Q: What does r²SCAN+D3(BJ)-ATM give for hexagonal Ba$_4$MgAg$_2$ intermetallic (space group P6$_3$/mmc)?
A: The average DOS within approximately ±0.4 eV of the Fermi level is 0.898 states/eV per atom.

Q: What does r2SCAN meta-GGA give for the (10-10) surface plane of trigonal tungsten titanium oxide (WTi$_2$O$_6$) (space group P-31m) (film thickness 8.6 Å)?
A: The vacuum work function is 3.21 eV.

Task: estimate the PET-OMat-S (machine-learned potential) result for the ErCu2Si2 (100) surface (space group I4/mmm, No. 139) (film 3.9 angstroms in thickness).
Answer: specific surface energy 1.51 J/m2

Q: What does HSE06 hybrid DFT give for the hexagonal NaGeP(11-20) surface (space group P6$_3$mc) (film thickness 3.6 Å)?
A: The specific surface energy is 0.51 J/m2.

Task: estimate the r²SCAN+rVV10 result for rhombohedral indium chromium oxide (InCrO$_2$) (space group R-3m).
Answer: largest atomic spin magnetic moment 2.593 μB

Q: What does r2SCAN meta-GGA give for Pb incorporated on the Bi sublattice (Pb$_{Bi}$) (site 2 of 4) in tetragonal La$_4$Ni$_3$Bi$_8$ intermetallic (space group P-4m2) (1 out of 16)?
A: The cell parameter a is 4.579 angstrom, the length of lattice vector c is 19.97 angstrom, the average distance from the dopant site to its 8 nearest neighbors is 3.393 angstrom and the ΔV$_{atom}$/V$_{atom}$ is -0.076 %.

Q: What does r2SCAN meta-GGA give for K2CuAgHf2S6 (space group Amm2)?
A: The E$_f$ is -1.41 eV atom⁻¹.

Task: estimate the PET-OMAD-S (machine-learned potential) result for Hf4Ti3CN6 (space group R3m).
Answer: Hill-averaged shear modulus G$_H$ 161.3 GPa, E$_{VRH}$ 399.2 GPa, elastic tensor component C$_{11}$ 457.5 GPa, elastic tensor component C$_{12}$ 136.7 GPa, elastic tensor component C$_{13}$ 168.8 GPa and elastic tensor component C$_{33}$ 421.5 GPa

Task: estimate the PET-OMat-S (machine-learned potential) result for a neutral Si vacancy (site 4 of 7) in SnSi7C2 (space group Cm) (30-atom cell, from the pure elements).
Answer: ΔE$_f$ 3.37 eV

Task: estimate the r2SCAN meta-GGA result for tetragonal NbCr$_2$ intermetallic (space group I4$_1$/amd).
Answer: atomic volume 13.7 Å³ per atom
In the lab, NbCr2 (Fd-3m) shows a volume of 14.13 Å³/atom (diffraction).

Task: estimate the HSE06 hybrid DFT result for the (11-20) surface plane of rhombohedral cadmium mercury oxide (Cd$_2$HgO$_3$) (space group R-3m) (film thickness 5.1 Å).
Answer: ionization potential 5.87 eV

Q: What does r2SCAN meta-GGA give for Au incorporated on the Ag sublattice (Au$_{Ag}$) in cubic LaPt$_4$Ag intermetallic (space group F-43m) (1 out of 4)?
A: The average DOS within approximately ±0.4 eV of the Fermi level is 0.543 states/eV per atom.

Q: What does DFT (PBEsol) give for the (100) surface of TiGeO4 (space group I-4m2) (7.4 Å film)?
A: The ionization potential is 7.37 eV.

Task: estimate the MS1 result for Cd incorporated on the Ag sublattice (Cd$_{Ag}$) in tetragonal palladium silver silicide (Pd$_5$AgSi) (space group P4/mmm) (1 out of 4).
Answer: average DOS within approximately ±0.4 eV of the Fermi level 0.570 states/eV per atom

Task: estimate the r²SCAN+D3(BJ) result for a 2D sheet of monoclinic TiSnSe$_2$Te$_2$ (space group P2/m) (2L).
Answer: vacuum work function 5.47 eV

Q: What does r²SCAN+rVV10 give for a neutral Si vacancy in Ge3Si (space group Pmmn) (32-atom cell, Si-rich) (remark: doubtful: it includes the strain energy of another functional's geometry)?
A: The ΔE$_f$ is 3.12 eV.

Q: What does r2SCAN meta-GGA give for Ga substituting for B in In2AlBSb4 (space group Pmm2) (1 in 4)?
A: The ΔE$_{sub}$ is -2.25 eV.

Q: What does PET-OMat-S+D3(BJ) (machine-learned potential) give for tetragonal Al$_2$CS (space group I-42d)?
A: The atomic volume is 15.1 Å³ per atom.

Task: estimate the DFT-LDA result for the (11-20) surface of CaYSeS (space group R3m) (7.9 Å film) (remark: doubtful: it includes the strain energy of another functional's geometry).
Answer: specific surface energy 1.18 J/m2

Task: estimate the DFT (PBEsol) result for neutral interstitial O (O$_{i}$) in trigonal strontium ruthenium iridium oxide (SrRuIrO$_6$) (space group P312) (27-atom simulation cell) (remark: doubtful: the moment doesn't fit the electron count, so bands are partly filled on this k-mesh).
Answer: average DOS within approximately ±0.4 eV of the Fermi level 0.605 states/eV per atom, electron spin polarization in an energy window around E$_F$ 12.30 %, total spin moment per cell 2.838 μB and largest atomic spin magnetic moment 0.870 μB

Task: estimate the r2SCAN meta-GGA result for a neutral Te vacancy defect (v$_{Te}$) (4-fold site) in triclinic Cu$_2$ZrSTe$_2$ (space group P-1) (24-atom simulation cell).
Answer: average nearest-neighbor outward relaxation at the defect site 0.426 angstrom and maximum atomic displacement in the host lattice 0.701 angstrom

Q: What does r²SCAN+SOC give for hexagonal scandium gallium aluminum nitride (Sc$_4$GaAlN$_2$) (space group P-6m2) (remark: doubtful: it includes the strain energy of another functional's geometry)?
A: The E$_f$ is -1.31 eV atom⁻¹.

Q: What does r2SCAN meta-GGA give for tetragonal Cu$_2$MnSiS$_4$ (space group I-42m)?
A: The E$_f$ is -0.74 eV atom⁻¹.

Task: estimate the r²SCAN+SOC result for the (110) surface of Ba2SrCa (space group F-43m) (13.3 Å film) (remark: doubtful).
Answer: average DOS within approximately ±0.2 eV of the Fermi level 1.435 states/eV per atom